antifluorite sodium telluride, on the r2SCAN+rVV10 structure / B3LYP / calculated bandgap energy: 3.37 eV
wurtzite-stannite Cu2CdGeS4 [Pmn21], on the r2SCAN structure / DD-r2SCANH with spin-orbit coupling / calculated bandgap energy: 1.68 eV; vs experiment: band gap = 2.05 eV (orthorhombic)
beta-germanium disulfide, on the r2SCAN+rVV10 structure / B3LYP (remark: it relaxed far from the starting structure) / calculated bandgap energy: 3.79 eV; vs experiment: GeS2 (phase not stated): band gap = 3.4 eV
vacancy-ordered double perovskite rubidium hexabromotellurate / LDA / calculated bandgap energy: 1.58 eV; vs experiment: optical gap = 2.19 eV (optical)
Sr2CuO2Br2 [I4/mmm, #139] / B3LYP (remark: it relaxed far from the starting structure) / calculated bandgap energy: 2.49 eV
Cs2MgSn3Se8 [P212121], on the r2SCAN+rVV10 structure / HLE17 / calculated bandgap energy: 1.61 eV; vs experiment: band gap = 1.92 eV (orthorhombic)
Cs2Cd3Te4 [Ibam, #72], on the r2SCAN+rVV10 structure / B3LYP / calculated bandgap energy: 2.81 eV; vs experiment: band gap = 2.45 eV (single crystal, direct, undoped)
Pb4Ga4GeS12 [P-421c], on the r2SCAN structure / PBE0 / calculated bandgap energy: 3.79 eV; vs experiment: band gap = 2.28 eV (optical absorption edge)
Tl2Hg3Se4 [C2/c, #15], on the r2SCAN+rVV10 structure / G0W0 from r2SCAN, plus r2SCAN's shift by spin-orbit coupling / calculated bandgap energy: 1.90 eV; vs experiment: optical gap = 1.57 eV (at an unstated temperature)
SrMg3SiN4 [I41/a, #88], on the r2SCAN structure / r2SCAN with spin-orbit coupling / calculated bandgap energy: 3.16 eV; vs experiment: band gap = 3.9 eV (approximate)
KAg2SbS4 [I-42m, #121], on the r2SCAN+rVV10 structure / B3LYP / calculated bandgap energy: 1.55 eV
dimorphite (tetraarsenic trisulfide) / PBEsol / calculated bandgap energy: 1.73 eV